DFT results

Task: estimate the r2SCAN result for the Mg2 Pd3 Sc3 (0001) surface (P6₃/mcm).
Answer: surface formation energy 1.17 J/m^2

Task: estimate the r2SCAN+rVV10 result for the (100) surface plane of ThSiO₄ (thorium(IV) silicate) (I4₁/amd).
Answer: ionization potential (IP) 7.14 eV

Task: estimate the HSE06 result for Hg1 Mg3 Te4 (I-42m).
Answer: computed minimum direct band gap 2.28 eV

Task: estimate the strained cells' stresses (r2SCAN+rVV10) result for Be2 Te3 Zn1 (Cc).
Answer: longitudinal modulus used as AMSET input 105 GPa

Q: What does HSE06 give for Mg6 S5 Se1 (C2/m)?
A: The lattice thermal conductivity κa at room temperature (Boltzmann transport, HSE06 hybrid functional) is 6.02 W/mK, the BTE-calculated LTC along the b axis at room temperature using HSE06 is 5.67 W/mK, the c-axis lattice thermal conductivity at room temperature from the Boltzmann transport equation with HSE06 is 6.07 W/mK, the thermal-conductivity-weighted median phonon mean free path at room temperature from HSE06 BTE calculations is 38.1 nm, the Tr(κL)/3 of the isotope-pure crystal at room temperature from the phonon Boltzmann equation with HSE06 is 5.92 W/mK and the Γ_4ph/Γ_total of heat-carrying modes (300 K, BTE, HSE06) is 10.0 %.

Q: What does r2SCAN give for Ca1 Ge1 O5 Ti1 (C2/c)?
A: The largest eigenvalue of κ_lat (r2SCAN, phonon BTE, T = 300 K) is 3.00 W/mK.

Task: estimate the HSE06 result for B2 Mg1 O6 Zr1 (R-3).
Answer: computed E_gap 6.07 eV

Q: What does r2SCAN give for Ag2 Ge1 S2 Te1 (Imm2)?
A: The B0 is 52 GPa.

Task: estimate the HSE06 result for alpha-stannous sulfide (Pnma).
Answer: computed minimum direct band gap 1.48 eV and computed Eg^SOC 1.17 eV
Experiment gives SnS (Pnma) a smallest direct gap of 1.33 eV (orthorhombic layered, single crystal, 300 K, spectroscopic ellipsometry) and a band gap of 1.1 eV.

Task: estimate the r2SCAN result for the scheelite-type calcium molybdenum oxide (001) surface (I4₁/a).
Answer: ionization potential (IP) 7.73 eV

Q: What does r2SCAN+U with the gap of HSE06, with independent particles give for Zn2V4O9 (P-1)?
A: The k_film(248 nm) is 0.82 and the refractive index n of the film at 248 nm is 2.51.

Q: What does r2SCAN+U give for Ni1 O3 Ta1 (P-1)?
A: The cell volume per atom is 12.4 Å³/atom.

Q: What does Boltzmann equation in r2SCAN give for N6 Th3 W1 (Cmc2₁)?
A: The relative coherence contribution to the lattice thermal conductivity at room temperature (BTE, r2SCAN) is 5.00 %, the r2SCAN Boltzmann-transport lattice thermal conductivity anisotropy (highest/lowest direction) at room temperature is 1.71, the lowest directional κL at room temperature (r2SCAN, phonon BTE) is 3.84 W/mK, the average frequency-normalised phonon linewidth at room temperature (Boltzmann transport, r2SCAN) is 1.50 % and the directionally averaged lattice contribution to the thermal conductivity at room temperature (DFT, r2SCAN) is 5.15 W/mK.

Q: What does r2SCAN give for BaZn2(AsO4)2 (P21/c)?
A: The B0 is 55 GPa.

Q: What does r2SCAN give for Co1 Ru3 Si4 Y2 (P-4m2)?
A: The D_calc is 6.74 g/cm³, the decomposition energy (negative if stable) is 14 meV/atom, the crystal binding energy relative to isolated atoms is 5.95 eV/atom and the density of states at the Fermi energy is 0.44 per eV per atom.

Q: What does r2SCAN give for Ag2CdGeS4 (I-4)?
A: The magnetization M is 0.00 Bohr magnetons per atom.

Task: estimate the r2SCAN result for Co1 Ru6 Si1 (P4/mmm).
Answer: heat of formation 0.06 eV/atom

Q: What does r2SCAN give for DyAsTe (Pnma) (remark: 4f levels left out)?
A: The computed Kane energy EP of the lowest direct interband transition is 1.37 eV.

Q: What does r2SCAN+rVV10 give for BiTeSe (C2/m)?
A: The heat of formation is -0.28 eV/atom.

Q: What does r2SCAN give for Ca1 Cd4 O5 (P-6m2)?
A: The electronic contribution to the dielectric constant from r2SCAN is 5.01.

Task: estimate the DD-r2SCANH with spin-orbit coupling result for In₂TiO₅ (indium titanate) (Pnma).
Answer: excess of the smallest direct bandgap over the fundamental bandgap at the DD-r2SCANH level 0.02 eV

Q: What does r2SCAN+rVV10 give for Ta1 W2 (Fmmm)?
A: The hyperbolic bandwidth is 0.00 eV, the chroma C* is 4, the CIE 1976 lightness (L*) is 79, the CIE a* is 2, the b* value is 3 and the lowest principal plasma energy is 6.90 eV.

Task: estimate the r2SCAN result for B2 Ba3 S6 (C2/c).
Answer: cell volume per atom 26.8 Å³/atom

Task: estimate the HSE06 result for Ba4 N4 Zr1 (P-1).
Answer: heat of formation -0.83 eV/atom

Task: estimate the r2SCAN result for Mn2Pd9Sb (P4/mmm).
Answer: cell volume per atom 15.3 Å³/atom

Q: What does r2SCAN give for Nb2SiC (P63/mmc)?
A: The shear modulus of elasticity is 118 GPa and the elastic modulus (E) is 299 GPa.

Q: What does r2SCAN+U give for NaMn(CO3)2 (P-1)?
A: The B0 is 67 GPa.

Q: What does GW (G0W0 from r2SCAN) give for Rb1 S2 Sc1 (P6₃/mmc)?
A: The computed E_gap is 3.56 eV.

Task: estimate the r2SCAN result for PrLuO₃ perovskite.
Answer: electronic contribution to the dielectric constant from r2SCAN 4.32

Task: estimate the r2SCAN result for La₂CoMnO₆ (lanthanum cobalt manganese oxide) (C2/m).
Answer: cell volume per atom 11.7 Å³/atom

Q: What does vdW-DF-cx give for K2NiF4-type Ba2RuO4 (I4/mmm) (remark: the magnetic order is undecided)?
A: The max. atomic moment is 0.46 μ_B, the magnetisation μ0M is 0.00 T, the absolute DOS spin polarization at EF is 0.00 % and the E(lowest non-FM order) − E(FM) is -6 meV per magnetic atom.

Q: What does r2SCAN+rVV10 give for Ag1 Cu2 Nb1 Se4 (P-42m)?
A: The magnetization M is 0.00 Bohr magnetons per atom.